First-principles data

With vdW-DF3-opt2, we obtain for Eu2ZnGe2OS6 (space group P-421m) a mean atomic volume of 22 A^3/atom. With PBEsol, we obtain for 2-MnP4 (space group P-1) a mean atomic volume of 14 A^3/atom. Experiment gives it a volume of 14.61 Å³/atom (diffraction). Calculations on Ag (space group Fm-3m) with LDA yield a mean atomic volume of 16 A^3/atom. Measurements on Ag (Fm-3m) find a volume of 17.06 Å³/atom (diffraction). Calculations on Na2CdSnS4 (space group C2) with RPBE yield a mean atomic volume of 29 A^3/atom. Calculations on wurtzite-derived Zn2PN3 with vdW-DF2 yield a mean atomic volume of 11 A^3/atom. With PBE0, we obtain for YGa2 (space group P6/mmm) a mean atomic volume of 21 A^3/atom. Experimentally, YGa2 (P6/mmm) has a volume of 21.05 Å³/atom (diffraction). With PBEsol, we obtain for Ti5Ge3 (space group P63/mcm) a mean atomic volume of 16 A^3/atom. Measurements on it find a volume of 16.06 Å³/atom (diffraction). Calculations on GaNb4S8 (space group F-43m) with r2SCAN0 yield a mean atomic volume of 19 A^3/atom. As measured, it has a volume of 19.14 Å³/atom (293 K, diffraction). With HSEsol, we obtain for Sr5Nb4O15 (space group P-3c1) a mean atomic volume of 13 A^3/atom. In the lab, Sr5Nb4O15 (P-3c1) shows a volume of 13.30 Å³/atom (293 K, diffraction). With BLYP, we obtain for Cs2SO4 (space group Pnma) a mean atomic volume of 23 A^3/atom. Experimentally, Cs2SO4 (Pnma) has a volume of 20.00 Å³/atom (diffraction). Calculations on AgSbO3 (space group Fd-3m) with BEEF-vdW yield a mean atomic volume of 14 A^3/atom. In experiments on it, the volume is 13.44 Å³/atom (298 K, diffraction). Calculations on MnB4 (space group P21/c) with rev-vdW-DF2 yield a mean atomic volume of 7 A^3/atom. When MnB4 (C2/m) is measured, the volume is 7.33 Å³/atom (diffraction).